Simulation summary

compound & symmetry & case & functional & remark & calculated lowest direct bandgap [eV] & lab value \\
\hline
LaBiAl2O6 & R32 & - & DFT-PBEsol & - & 2.808 & - \\
BaPbTi$_{2}$O$_{6}$ & No. 25 & using the BaPbZr$_{2}$O$_{6}$ cell parameters & DFT-HSE06 & - & 3.227 & - \\
YSc$_{3}$O$_{6}$ & No. 146 & under uniaxial strain of +2.4% in the [0001] direction & DFT-PBEsol & - & 4.268 & - \\
KBiSn$_{2}$O$_{6}$ & No. 123 & - & PBE0 & - & 5.117 & - \\
B$_{5}$NP$_{4}$ & No. 8 & - & PBE+D3(BJ) & - & 1.242 & - \\
Cu$_{2}$GaAlO$_{4}$ & No. 164 & - & GW (G0W0@PBE) & - & 3.509 & - \\
ordered Mg$_{0.5}$Cd$_{0.5}$Se & No. 160 & +0.5% biaxial strain parallel to (10$\bar{1}$0) & PBE0@PBE & - & 2.697 & - \\
AlSiGeTaO8 & I-4m2 & -0.5% biaxial strain in the (001) plane & HSE06@PBE & - & 6.024 & - \\
half-Heusler ScPtSb & F-43m & - & DFT-HSE06 & - & 1.144 & - \\
In$_{4}$N$_{3}$Cl$_{3}$ & No. 8 & -1% biaxial strain parallel to (001) & revPBE+D3(BJ) & - & 0.511 & - \\
Ge$_{3}$Hf$_{3}$N$_{8}$ & No. 174 & at 10 GPa & HSEsol & - & 2.067 & - \\
ordered W$_{0.5}$Mo$_{0.5}$O$_{2}$ & No. 164 & - & DFT (LDA) & - & 1.188 & - \\
Cd6SeSTe4 & C222 & - & PBE+D3(BJ) & - & 0.667 & - \\
Ga$_{2}$AlP$_{3}$ & No. 156 & - & DFT (LDA) & - & 1.454 & - \\
wurtzite InP & - & - & revPBE & - & 0.822 & InP (P63mc): band gap = 1.42 eV (nanostructure, 300 K, photoluminescence) \\
ordered Zr$_{0.5}$Ti$_{0.5}$O$_{2}$ & No. 65 & -2.4% biaxial strain parallel to (100), zero out-of-plane strain & DFT-HSE06 & - & 3.941 & unstrained Zr0.5Ti0.5O2 (alloy, Pbcn): band gap = 3.65 eV (diffuse reflectance at room temperature) \\
La$_{2}$PbHfO$_{6}$ & No. 148 & - & WC & - & 2.696 & - \\
NaAlAsI & Fmmm & +1% biaxial strain in the (010) plane, other dimensions held & revPBE+D3 & - & 1.429 & - \\
CdZnSn2O6 & R3 & - & HSE06@PBE & - & 2.981 & - \\
BiSbSe3 & R3m & at 2 GPa & DFT-PBEsol & doubtful: the gap is so narrow that the bands may be crossed or inverted & 0.068 & - \\
ordered Cd$_{0.5}$Zn$_{0.5}$Te & No. 25 & +0.5% biaxial strain parallel to (001) & PBE0@PBE & - & 2.205 & - \\
ordered CdS$_{0.75}$Se$_{0.25}$ & No. 156 & - & DFT-PBEsol & - & 0.676 & - \\
PbSi$_{4}$C$_{7}$ & No. 174 & under uniaxial strain of -1.5% in the [1$\bar{1}$00] direction & HSE06@PBE & - & 0.711 & - \\
AlTaO4 & Cmmm & - & DFT-HSE06 & - & 3.427 & - \\